First-principles data

Zn2AsBr (P2, no. 3); PET-MAD-S 1.6+D3(BJ) (machine-learned potential); energy of formation: -0.50 eV/atom
WSSe (P-6m2, no. 187), biaxially strained by +1.5% in the (0001) plane; PBE+D3(BJ); theoretical band gap: 0.55 eV; vs measured: WSSe (P3m1): optical gap 1.84 eV (film, 1 layer, photoluminescence band centre)
η2-AlCu, +4.5% [001] uniaxial strain, lateral dimensions fixed; r2SCAN meta-GGA; density of states within about 0.2 eV of the Fermi level: 0.205 states/eV per atom; uniaxial stress, positive in tension: 8.218 GPa
Fe3Se4 (C2/m); WC; theoretical band gap: 0.00 eV; vs measured: band gap 0 eV (metallic, no gap)
CdZrCSe (P3m1), -2% uniaxial strain along [0001]; SevenNet-l3i5 (machine-learned potential); volume: 23.6 Å³/atom
WMoCo3Ru3 (P-6m2, no. 187), pressurized to 20 GPa; DFT (PBE); change in volume: -5.922 %
WZ InP; DFT (PBEsol); elastic constant C13: 36.62 GPa; elastic constant C33: 130.2 GPa; elastic constant C44: 26.46 GPa; Poisson's ratio (Hill average): 0.294; Vickers hardness (empirical estimate): 4.825 GPa; longitudinal speed of sound in a polycrystal: 4.788 km/s; vs measured: InP (F-43m): Poisson's ratio 0.36, microindentation hardness 540 kgf/mm²; InP (zincblende, F-43m): longitudinal speed of sound 5.13 km/s (300 K)
Pb2Sn4S3Se3 (Pm, no. 6); DFT (PBE); shortest distance from S to its first shell of neighbours: 2.807 Å; longest distance from S to its first shell of neighbours: 3.197 Å